First-principles data

Within GGA-PBEsol, ZrTiCSe [R3m] (remark: without LO-TO splitting) is found to have a highest phonon wavenumber at q = 0 (without LO–TO splitting) of 564 1/cm.
Within HSE, Sr$_{4}$Sc$_{4}$In$_{3}$Ga [I4mm] (ε_[110] = +2%, uniaxial) (remark: without LO-TO splitting) is found to have a highest phonon wavenumber at q = 0 (without LO–TO splitting) of 232 1/cm.
Within GFN1-xTB (tight binding), WMo$_{3}$SSe$_{7}$ [P3m1] (under an applied pressure of 3 GPa) (remark: without LO-TO splitting) is found to have a highest phonon wavenumber at q = 0 (without LO–TO splitting) of 370 1/cm.
Within MACE-MPA-0+D3(BJ) (machine-learned potential), BaAl$_{2}$S$_{4}$ [I422] (remark: without LO-TO splitting) is found to have a highest phonon wavenumber at q = 0 (without LO–TO splitting) of 502 1/cm.
Ti$_{2}$MoSi [P4$_{2}$/mmc] was studied in GGA-PBEsol (remark: without LO-TO splitting), where its highest phonon wavenumber at q = 0 (without LO–TO splitting) equals 332 1/cm.
Within GGA-PBEsol, KTlO2 [P-3m1] (remark: without LO-TO splitting) is found to have a highest phonon wavenumber at q = 0 (without LO–TO splitting) of 415 1/cm.
Within r²SCAN, Hf3Ru2Au [P4/mmm] (on the lattice of Hf3Ru2Cu) (remark: without LO-TO splitting) is found to have a highest phonon wavenumber at q = 0 (without LO–TO splitting) of 217 1/cm.
BaCdGa2Al [I-4m2] was studied in HSE (remark: without LO-TO splitting), where its highest phonon wavenumber at q = 0 (without LO–TO splitting) equals 225 1/cm.
Within AM05, TaCr$_{2}$Mn [F$\bar{4}$3m] (remark: without LO-TO splitting) is found to have a highest phonon wavenumber at q = 0 (without LO–TO splitting) of 285 1/cm.
Within r²SCAN, Ni4GaAlSn2 [Pmmm] (remark: without LO-TO splitting) is found to have a highest phonon wavenumber at q = 0 (without LO–TO splitting) of 288 1/cm.
CsKP$_{2}$O$_{4}$ [C2] was studied in r²SCAN (remark: without LO-TO splitting), where its highest phonon wavenumber at q = 0 (without LO–TO splitting) equals 873 1/cm.
Within rev-vdW-DF2, TaS$_{2}$ [R$\bar{3}$m] (strained +4.5% in shear between [11$\bar{2}$0] and [1$\bar{1}$00]) (remark: without LO-TO splitting) is found to have a highest phonon wavenumber at q = 0 (without LO–TO splitting) of 375 1/cm. As measured, unstrained TaS2 (2H, P63/mmc) has a highest zone-centre phonon of 404 cm⁻¹ (single crystal, 300 K, Raman spectroscopy).
PbBr$_{2}$ [P3m1] was studied in LDA (remark: without LO-TO splitting), where its highest phonon wavenumber at q = 0 (without LO–TO splitting) equals 161 1/cm.
Within GFN1-xTB (tight binding), Ga$_{4}$BAs$_{5}$ [I$\bar{4}$m2] (ε_[100] = +1%, uniaxial) (remark: without LO-TO splitting) is found to have a highest phonon wavenumber at q = 0 (without LO–TO splitting) of 510 1/cm.
La2Pd2O3N [Fmmm] (on the lattice of La2Ni2O3N) was studied in r²SCAN (remark: without LO-TO splitting), where its highest phonon wavenumber at q = 0 (without LO–TO splitting) equals 887 1/cm.
Within WC, NbPdPt [I4mm] (remark: doubtful: differences from other cells or methods may come from unequal k-meshes, smearings or other settings; without LO-TO splitting) is found to have a highest phonon wavenumber at q = 0 (without LO–TO splitting) of 205 1/cm.